Calculated properties

We ran DFT (LDA) on C2 Hf1 Si1 (No. 186) and found that its volume is 13 Å³/atom.
We ran PET-OMat-S (machine-learned potential) on Ge2 Pb1 Si5 (No. 156) and found that its volume is 23 Å³/atom.
We ran PET-OMAD-S+D3(BJ) (machine-learned potential) on cadmium(II) sulfide (No. 154) (remark: doubtful) and found that its volume is 19 Å³/atom. Experiment gives CdS (F-43m) a volume of 24.81 Å³/atom (diffraction).
When Cs1 F1 Rb2 Te1 (No. 123) is calculated with DFT-PBEsol, the volume is 35 Å³/atom.
When B1 In4 N1 P4 (No. 160) is calculated with PET-OMAD-S (machine-learned potential), the volume is 20 Å³/atom.
When YInSe3 (R3c) is calculated with DFT (LDA), the volume is 26 Å³/atom.
We ran r2SCAN+D4 on ordered Ga0.5Al0.5As0.5Sb0.5 (No. 156) (-3.6% isotropic strain within the (0001) plane) and found that its volume is 24 Å³/atom.
When Al1 H1 S1 (No. 187) is calculated with DFT-r2SCAN, the volume is 11 Å³/atom.
We ran DFT-PBEsol on K2 Na2 Te4 Ti1 (No. 21) (+1% isotropic strain within the (100) plane) and found that its volume is 40 Å³/atom.
When Co2 Li1 P2 (No. 139) is calculated with DFT-r2SCAN, the volume is 12 Å³/atom.
We ran DFT-r2SCAN on Cu3 Ni1 Zr4 (No. 123) and found that its volume is 17 Å³/atom.
When Ag2 Cd1 S3 Se1 Si1 (No. 8) is calculated with DFT-r2SCAN, the volume is 23 Å³/atom.